Relaxed structures from a DFT study of Pd on Al's site in AlN (P63mc)

They can include metastable forms, forms that only their symmetry keeps from distorting, and reference structures, such as a clean host or a free molecule. Many lattices were held, and may come from another functional.

A supercell with the defect (35 Al, 36 N and 1 Pd atoms, charge -3), relaxed in r2SCAN:
72
Lattice="9.3154 0 0 4.6577 8.0673 0 0 0 9.952" pbc="T T T"
Al 3.051 1.782 0.003
Al 6.266 1.782 0.003
Al 7.8 4.424 0.013
Al 10.831 4.424 0.013
Al 4.658 4.479 0.005
Pd 9.315 2.047 0.387
N 3.116 1.793 1.922
N 6.2 1.793 1.923
N 4.658 4.484 1.909
N 7.744 4.508 1.932
N 10.887 4.508 1.933
N 6.215 7.166 1.912
N 9.316 7.175 1.911
N 12.417 7.166 1.912
Al 9.316 3.561 2.446
Al 1.581 0.876 2.528
Al 4.658 0.899 2.49
Al 7.736 0.876 2.528
N 9.316 1.731 2.542
Al 3.1 3.584 2.487
Al 6.216 3.584 2.487
Al 4.658 6.287 2.485
Al 7.763 6.281 2.49
Al 10.869 6.281 2.49
N 1.64 0.847 4.446
N 7.677 0.847 4.446
N 4.658 0.89 4.393
N 3.115 3.584 4.384
N 6.202 3.584 4.384
N 9.316 3.663 4.408
N 4.658 6.272 4.387
N 7.769 6.283 4.388
N 10.862 6.283 4.388
Al 9.316 1.784 4.755
Al 3.124 1.79 5.002
Al 6.193 1.79 5.002
Al 4.658 4.482 4.986
Al 7.761 4.493 4.967
Al 10.871 4.493 4.967
Al 6.223 7.157 5.004
Al 9.316 7.171 5.002
Al 12.409 7.157 5.004
N 9.316 1.785 6.759
N 7.729 4.493 6.836
N 10.903 4.493 6.836
N 3.128 1.808 6.874
N 6.188 1.808 6.873
N 4.658 4.482 6.88
N 6.208 7.14 6.874
N 12.424 7.14 6.874
N 9.316 7.168 6.907
Al 9.316 3.573 7.382
Al 1.534 0.904 7.455
Al 4.658 0.905 7.526
Al 7.782 0.904 7.455
Al 3.101 3.585 7.478
Al 6.215 3.585 7.478
Al 4.658 6.275 7.487
Al 7.756 6.258 7.519
Al 10.876 6.258 7.519
N 9.316 3.864 9.155
N 1.72 0.787 9.254
N 7.596 0.787 9.254
N 4.658 0.915 9.411
N 3.118 3.59 9.37
N 6.198 3.59 9.37
N 4.658 6.263 9.379
N 7.746 6.254 9.405
N 10.885 6.254 9.405
Al 6.207 7.204 9.947
Al 9.316 7.165 9.947
Al 12.424 7.204 9.947

A supercell with the defect (95 Al, 96 N and 1 Pd atoms, charge -3), relaxed in r2SCAN:
192
Lattice="12.4205 0 0 6.2102 10.7565 0 0 0 14.928" pbc="T T T"
Al 3.054 1.791 0.014
Al 6.21 1.796 0.014
Al 9.367 1.791 0.014
Al 10.893 4.434 0.024
Al 13.948 4.434 0.024
Al 4.651 4.478 0.008
Al 7.77 4.478 0.008
Al 12.42 7.147 0.003
Al 6.21 7.178 0.01
Al 9.315 7.166 0.016
Al 15.526 7.166 0.016
Al 7.756 9.887 0.004
Al 10.854 9.869 0.002
Al 13.987 9.869 0.002
Al 17.085 9.887 0.004
Pd 12.42 2.037 0.394
N 3.126 1.794 1.929
N 6.21 1.799 1.918
N 9.294 1.794 1.929
N 4.66 4.483 1.914
N 7.76 4.483 1.914
N 10.843 4.516 1.937
N 13.997 4.516 1.937
N 6.21 7.172 1.915
N 9.308 7.173 1.92
N 12.42 7.176 1.914
N 15.532 7.173 1.92
N 7.771 9.842 1.917
N 17.069 9.842 1.917
N 10.868 9.861 1.913
N 13.972 9.861 1.913
Al 12.421 3.569 2.445
Al 1.583 0.875 2.522
Al 4.662 0.9 2.495
Al 7.758 0.9 2.495
Al 10.837 0.875 2.522
Al 3.096 3.584 2.499
Al 6.21 3.587 2.494
Al 9.324 3.584 2.499
Al 4.657 6.276 2.494
Al 7.763 6.276 2.494
Al 10.865 6.283 2.5
Al 13.976 6.283 2.5
Al 6.21 8.979 2.495
Al 9.315 8.962 2.494
Al 12.421 8.966 2.486
Al 15.526 8.962 2.494
N 12.42 1.734 2.564
N 4.677 0.894 4.401
N 7.744 0.894 4.401
N 3.113 3.587 4.406
N 6.211 3.588 4.398
N 9.309 3.587 4.406
N 12.421 3.672 4.42
N 4.66 6.275 4.398
N 7.761 6.275 4.398
N 10.863 6.294 4.404
N 13.979 6.294 4.404
N 6.211 8.961 4.404
N 9.326 8.951 4.399
N 12.421 8.966 4.393
N 15.516 8.951 4.399
N 1.645 0.844 4.457
N 10.776 0.844 4.457
Al 12.42 1.788 4.707
Al 3.127 1.789 4.995
Al 6.21 1.793 4.984
Al 9.294 1.789 4.995
Al 4.658 4.483 4.981
Al 7.762 4.483 4.981
Al 10.87 4.494 4.976
Al 13.97 4.494 4.976
Al 6.21 7.172 4.98
Al 9.316 7.171 4.983
Al 12.42 7.175 4.979
Al 15.525 7.171 4.983
Al 7.777 9.845 4.997
Al 17.064 9.845 4.997
Al 10.869 9.86 4.979
Al 13.972 9.86 4.979
N 12.42 1.789 6.787
N 3.124 1.798 6.889
N 6.21 1.794 6.885
N 9.295 1.798 6.889
N 4.665 4.486 6.879
N 7.755 4.486 6.879
N 10.855 4.491 6.879
N 13.985 4.491 6.879
N 6.21 7.163 6.88
N 9.312 7.17 6.883
N 12.42 7.176 6.88
N 15.528 7.17 6.883
N 7.765 9.838 6.891
N 17.075 9.838 6.891
N 10.87 9.858 6.882
N 13.97 9.858 6.882
Al 1.535 0.906 7.408
Al 10.885 0.906 7.408
Al 12.421 3.562 7.404
Al 4.66 0.895 7.476
Al 7.76 0.895 7.476
Al 3.11 3.588 7.459
Al 6.21 3.585 7.474
Al 9.311 3.588 7.459
Al 4.658 6.275 7.474
Al 7.763 6.275 7.474
Al 10.869 6.276 7.466
Al 13.972 6.276 7.466
Al 6.21 8.957 7.469
Al 9.318 8.962 7.476
Al 12.421 8.963 7.479
Al 15.523 8.962 7.476
N 1.554 0.895 9.32
N 10.867 0.895 9.32
N 3.116 3.589 9.345
N 9.305 3.589 9.345
N 12.421 3.585 9.317
N 4.664 0.891 9.367
N 7.757 0.891 9.367
N 6.211 3.584 9.37
N 4.658 6.275 9.369
N 7.764 6.275 9.369
N 10.87 6.284 9.356
N 13.972 6.284 9.356
N 6.211 8.955 9.354
N 9.324 8.961 9.367
N 12.421 8.963 9.378
N 15.518 8.961 9.367
Al 3.099 1.792 9.938
Al 9.322 1.792 9.938
Al 12.42 1.789 9.926
Al 10.866 4.479 9.924
Al 13.974 4.479 9.924
Al 7.761 9.865 9.941
Al 17.08 9.865 9.941
Al 6.21 1.789 9.973
Al 4.655 4.48 9.965
Al 7.765 4.48 9.965
Al 6.21 7.173 9.968
Al 9.319 7.171 9.971
Al 12.42 7.166 9.973
Al 15.522 7.171 9.971
Al 10.866 9.861 9.976
Al 13.974 9.861 9.976
N 3.112 1.802 11.816
N 9.308 1.802 11.816
N 12.42 1.79 11.803
N 10.845 4.486 11.795
N 13.995 4.486 11.795
N 7.758 9.847 11.817
N 17.082 9.847 11.817
N 6.21 1.79 11.864
N 4.661 4.483 11.856
N 7.758 4.483 11.856
N 6.21 7.167 11.859
N 9.317 7.169 11.861
N 12.42 7.163 11.868
N 15.523 7.169 11.861
N 10.866 9.861 11.87
N 13.974 9.861 11.87
Al 3.094 3.58 12.442
Al 9.326 3.58 12.442
Al 12.421 3.59 12.403
Al 6.21 8.976 12.445
Al 1.546 0.9 12.46
Al 4.64 0.906 12.472
Al 7.781 0.906 12.472
Al 10.874 0.9 12.46
Al 6.21 3.584 12.457
Al 10.868 6.249 12.474
Al 13.973 6.249 12.474
Al 4.655 6.275 12.457
Al 7.765 6.275 12.457
Al 9.3 8.971 12.468
Al 12.421 8.96 12.469
Al 15.541 8.971 12.468
N 1.742 0.776 14.247
N 10.679 0.776 14.247
N 12.421 3.893 14.165
N 3.121 3.592 14.336
N 9.301 3.592 14.336
N 6.211 8.951 14.343
N 4.677 0.911 14.363
N 7.745 0.911 14.363
N 6.211 3.593 14.353
N 4.665 6.272 14.354
N 7.756 6.272 14.354
N 10.842 6.284 14.364
N 14 6.284 14.364
N 9.319 8.934 14.358
N 15.523 8.934 14.358
N 12.421 8.962 14.361

A supercell with the defect (35 Al, 36 N and 1 Pd atoms, charge -3), relaxed in HSE06 with r2SCAN's correction to the forces for the k-mesh:
72
Lattice="9.3133 0 0 4.6567 8.0656 0 0 0 9.9491" pbc="T T T"
Al 7.797 4.432 0.003
Al 10.83 4.432 0.003
Al 4.657 4.48 0
Pd 9.314 1.993 0.377
N 3.113 1.79 1.916
N 6.196 1.791 1.916
N 4.654 4.481 1.904
N 7.744 4.501 1.922
N 10.877 4.5 1.922
N 6.21 7.162 1.908
N 9.311 7.171 1.905
N 12.411 7.162 1.907
Al 1.575 0.881 2.517
Al 4.656 0.898 2.483
Al 7.738 0.881 2.517
N 9.311 1.743 2.541
Al 3.097 3.582 2.48
Al 6.216 3.583 2.48
Al 9.313 3.566 2.453
Al 4.656 6.286 2.479
Al 7.76 6.278 2.482
Al 10.865 6.278 2.482
N 1.64 0.85 4.439
N 4.659 0.893 4.385
N 7.678 0.85 4.439
N 3.115 3.587 4.378
N 6.203 3.587 4.378
N 9.316 3.669 4.408
N 4.659 6.274 4.38
N 7.769 6.283 4.381
N 10.862 6.283 4.381
Al 9.313 1.787 4.754
Al 3.122 1.79 4.994
Al 6.192 1.79 4.994
Al 4.657 4.482 4.979
Al 7.758 4.494 4.966
Al 10.868 4.494 4.966
Al 6.221 7.157 4.995
Al 9.313 7.171 4.995
Al 12.406 7.157 4.995
N 9.311 1.786 6.753
N 7.725 4.491 6.836
N 10.896 4.491 6.836
N 3.125 1.808 6.865
N 6.183 1.807 6.865
N 4.654 4.48 6.873
N 6.203 7.137 6.865
N 12.419 7.137 6.865
N 9.311 7.166 6.9
Al 1.533 0.906 7.445
Al 7.779 0.906 7.445
Al 9.313 3.572 7.392
Al 4.656 0.907 7.519
Al 3.1 3.585 7.472
Al 6.212 3.585 7.472
Al 4.656 6.275 7.479
Al 7.753 6.26 7.512
Al 10.873 6.26 7.512
N 1.729 0.789 9.241
N 7.588 0.789 9.24
N 9.316 3.856 9.168
N 4.659 0.919 9.403
N 3.119 3.593 9.363
N 6.199 3.593 9.363
N 4.659 6.265 9.371
N 7.746 6.26 9.398
N 10.885 6.259 9.398
Al 3.05 1.783 9.946
Al 6.263 1.783 9.946
Al 6.203 7.208 9.94
Al 9.313 7.167 9.939
Al 12.423 7.208 9.94

A supercell with the defect (35 Al, 36 N and 1 Pd atoms, charge -3), relaxed in PBEsol with r2SCAN's correction to the forces for the k-mesh:
72
Lattice="9.3391 0 0 4.6695 8.0879 0 0 0 9.9644" pbc="T T T"
Al 3.055 1.791 -0.001
Al 6.284 1.791 -0.001
Al 7.818 4.439 0.005
Al 10.86 4.439 0.005
Al 4.67 4.494 0
Pd 9.339 1.955 0.388
N 3.124 1.797 1.92
N 6.209 1.797 1.92
N 4.667 4.494 1.908
N 7.765 4.513 1.925
N 10.907 4.513 1.925
N 6.228 7.18 1.911
N 9.336 7.191 1.908
N 12.444 7.18 1.911
Al 1.578 0.885 2.507
Al 4.669 0.9 2.487
Al 7.76 0.885 2.507
N 9.336 1.757 2.548
Al 3.106 3.593 2.484
Al 6.232 3.593 2.484
Al 9.339 3.583 2.457
Al 4.669 6.304 2.483
Al 7.782 6.296 2.486
Al 10.895 6.296 2.486
N 1.645 0.854 4.44
N 4.672 0.895 4.393
N 7.7 0.854 4.44
N 3.123 3.599 4.386
N 6.221 3.599 4.386
N 9.342 3.682 4.415
N 4.672 6.292 4.387
N 7.792 6.302 4.389
N 10.892 6.302 4.389
Al 9.339 1.794 4.753
Al 3.131 1.796 4.999
Al 6.209 1.796 4.999
Al 4.67 4.496 4.986
Al 7.78 4.507 4.975
Al 10.899 4.507 4.975
Al 6.238 7.178 4.999
Al 9.339 7.192 5.004
Al 12.441 7.178 4.999
N 9.336 1.791 6.753
N 3.133 1.812 6.876
N 6.2 1.812 6.876
N 4.667 4.493 6.885
N 7.749 4.504 6.852
N 10.924 4.504 6.852
N 6.22 7.158 6.876
N 9.336 7.187 6.913
N 12.452 7.158 6.876
Al 1.536 0.91 7.448
Al 7.803 0.91 7.448
Al 9.339 3.577 7.403
Al 4.669 0.91 7.531
Al 3.109 3.596 7.484
Al 6.229 3.596 7.484
Al 4.669 6.293 7.49
Al 7.774 6.279 7.525
Al 10.904 6.279 7.525
N 9.342 3.832 9.195
N 1.72 0.801 9.255
N 7.625 0.801 9.255
N 4.672 0.924 9.422
N 3.128 3.604 9.379
N 6.216 3.604 9.379
N 4.672 6.282 9.386
N 7.767 6.275 9.416
N 10.916 6.275 9.416
Al 6.215 7.231 9.957
Al 9.339 7.187 9.954
Al 12.463 7.231 9.957
